formula, symmetry, case, theory, remark, result, experiment
body-centered cubic V, -, "substitutional Ta dopant, 1 out of 32", GGA-PBEsol, -, density of states N(E) averaged over approximately EF ± 0.4 eV 1.614 states/eV per atom, -
RuNi2Si6, P-3m1, "Fe substituting for Ni, 25% Fe", GGA-PBEsol, -, density of states N(E) averaged over approximately EF ± 0.4 eV 0.373 states/eV per atom, -
fcc Co, -, -, GGA-PBE, -, density of states N(E) averaged over approximately EF ± 0.4 eV 1.152 states/eV per atom; electron spin polarization in an energy window around EF -68.04 %; max. atomic spin moment ms 1.642 μB, "Co (cubic close-packed (fcc), nanocrystalline, Fm-3m): ordered moment 1.8 μB (film, 21.6 nm, for Co, 300 K, SQUID magnetometry)"
PbSnNb6, Pm-3, -, GGA-PBEsol, doubtful, density of states N(E) averaged over approximately EF ± 0.4 eV 1.042 states/eV per atom, -
Au, Fm-3m, "In substituting for Au, 3.7% In", WC, "doubtful: the k-mesh, or the interpolation on it, may be too coarse", density of states N(E) averaged over approximately EF ± 0.4 eV 0.315 states/eV per atom, -
Al2Ru2LaB, P4/mmm, "C atom occupying a B lattice site, dopant: C, 25%", rSCAN, -, density of states N(E) averaged over approximately EF ± 0.4 eV 0.359 states/eV per atom, -
CuO, P63mc, -, GGA-PBEsol, -, density of states N(E) averaged over approximately EF ± 0.4 eV 1.008 states/eV per atom, -
Cd2SSe, P4/nmm, -, DFT-LDA, -, density of states N(E) averaged over approximately EF ± 0.4 eV 0.251 states/eV per atom, -
YNi2B2C, I4/mmm, "neutral Ni vacancy, 30-atom cell", r2SCAN meta-GGA, -, density of states N(E) averaged over approximately EF ± 0.4 eV 0.361 states/eV per atom, -
PdFe, R-3m, -, GGA-PBE, -, density of states N(E) averaged over approximately EF ± 0.4 eV 0.974 states/eV per atom; electron spin polarization in an energy window around EF -65.06 %; max. atomic spin moment ms 2.911 μB, "PdFe (P4/mmm): ordered moment 3.01 μB (for Fe, extrapolated from room temperature to 0 K, by neutron diffraction)"
alpha-SnO, -, "Ga atom occupying a Sn lattice site, -0.75% (001) epitaxial strain, dopant fraction 1/16", r2SCAN meta-GGA, -, density of states N(E) averaged over approximately EF ± 0.4 eV 0.085 states/eV per atom, -
Ga2NAs, P3m1, "O atom occupying a N lattice site (site 2 of 3), dopant: O, 16.7%", GGA-PBEsol, -, density of states N(E) averaged over approximately EF ± 0.4 eV 0.146 states/eV per atom, -
TiTaNbO6, C2/m, "neutral Ta-on-Ti antisite, 36-atom cell", r2SCAN meta-GGA, -, density of states N(E) averaged over approximately EF ± 0.4 eV 0.234 states/eV per atom, -
AlB2-type ZrB2, -, -, GGA-PBEsol, -, density of states N(E) averaged over approximately EF ± 0.4 eV 0.090 states/eV per atom, -
Ga3PtY, I-4m2, -, GGA-PBE, -, density of states N(E) averaged over approximately EF ± 0.4 eV 0.385 states/eV per atom, -
A15 GaNb3, -, -, GGA-PBE, -, density of states N(E) averaged over approximately EF ± 0.4 eV 1.289 states/eV per atom, -